In the lab, YbNaS2 (R-3m) shows a volume of 21.68 Å³/atom (293 K, diffraction). Calculations on rhombohedral YbNaS2 in R-3m with PET-OMat-S (machine-learned potential) yield an average volume per atom of 22.2 Å3/atom.